Simulation summary

* tetragonal GeSc2Te4 (I-4m2), (100) slab, slab thickness = 8.9 Å: HSE03 computed minimum direct band gap 0.995 eV
* KI, (001) slab, ~10 Å thick, outermost K replaced by Rb: DFT-HSE06 computed minimum direct band gap 4.949 eV
* monoclinic Pt2SSe3 (Pm), atomically thin sheet, 2-layer-thick film: r²SCAN+D3(BJ) computed minimum direct band gap 1.176 eV
* orthorhombic YScInN3 (Imm2), (010) slab, slab thickness = 4.7 Å: DFT (LDA) computed minimum direct band gap 1.633 eV
* orthorhombic GeSiO4 (Cmmm), (010) slab, slab thickness = 12.4 Å: PBE0@PBE computed minimum direct band gap 4.822 eV
* InGaP2 (Pmn21), (100) surface, 10.0 Å film: PBE+D3(BJ) computed minimum direct band gap 1.092 eV; vs experiment: bulk Ga0.5In0.5P (alloy, F-43m): band gap = 1.92 eV (298 K, totally disordered alloy, near 1:1 Ga:In)
* stishovite (SiO2) (P42/mnm), (110) surface, 14.8 Å film: HSE06@PBE computed minimum direct band gap 5.900 eV; vs experiment: bulk SiO2 (P42/mnm): optical gap = 8.75 eV (single crystal, 290 K, optical absorption threshold)
* pyrite-type SnO2 (Pa-3), (001) surface, 10.2 Å film: HSE03 computed minimum direct band gap 1.727 eV; vs experiment: bulk SnO2 (tetragonal, P42/mnm): band gap = 3.6 eV
* YSc2InN4 (I-4m2): revTPSS computed minimum direct band gap 0.729 eV
* monoclinic Ge2BiSb3Te8 (Pm), atomically thin sheet, layer count 1: HSE06@PBE computed minimum direct band gap 0.896 eV
* rocksalt ZnO, (001) slab, slab thickness = 10.8 Å: HSE06@PBE computed minimum direct band gap 3.405 eV; vs experiment: bulk ZnO (P63mc): band gap = 3.37 eV (powder, 10 K, photoluminescence)
* cubic BN, (110) slab, slab thickness = 7.7 Å: HSE06@PBE computed minimum direct band gap 4.647 eV; vs experiment: BN (hexagonal (layered), P63/mmc): smallest direct gap = 6.42 eV (film, 300 K, photocurrent excitation spectroscopy)
* SnGeS2Se2 (Pm), sheet, 1 layer: HSE06@PBE computed minimum direct band gap 1.031 eV
* rhombohedral InVC2 (R3m): HSEsol computed minimum direct band gap 1.747 eV
* CuPt-ordered InAlP2, (11-20) slab, slab thickness = 4.0 Å: PBE0@PBE computed minimum direct band gap 3.598 eV; vs experiment: Al0.5In0.5P (alloy, F-43m): smallest direct gap = 2.61 eV (film, 6e+17 carriers per cm³, p-type cladding layer in laser structure, photoreflectance)
* BaAg2TiSe4 (I222), (010) surface, 11.2 Å film: DFT-PBE computed minimum direct band gap 0.704 eV
* MoSeS (P-3m1), sheet, 2 layers: HSE06@PBE computed minimum direct band gap 2.238 eV
* orthorhombic InGaS2 (Pmn2_1), (100) slab, slab thickness = 3.8 Å: HSE06@PBE computed minimum direct band gap 1.988 eV
* rhombohedral Sc2Te3 (R-3m), atomically thin sheet, 3-layer-thick film: DFT-PBE computed minimum direct band gap 0.972 eV
* orthorhombic CdHg2Te3 (Imm2), (010) slab, slab thickness = 20.7 Å: DFT-PBEsol computed minimum direct band gap 0.318 eV
* monoclinic SnGeSi (C2/m), (100) slab, H-capped slab of thickness 12.4 Å: DFT-HSE06 computed minimum direct band gap 1.380 eV
* alpha-CdSO4, (100) slab, slab thickness = 13.0 Å: DFT-PBEsol computed minimum direct band gap 3.363 eV
* β-Mg2P2O7: HSE06@PBE computed minimum direct band gap 7.608 eV
* 2H-WTe2: HSE06@PBE computed minimum direct band gap 1.532 eV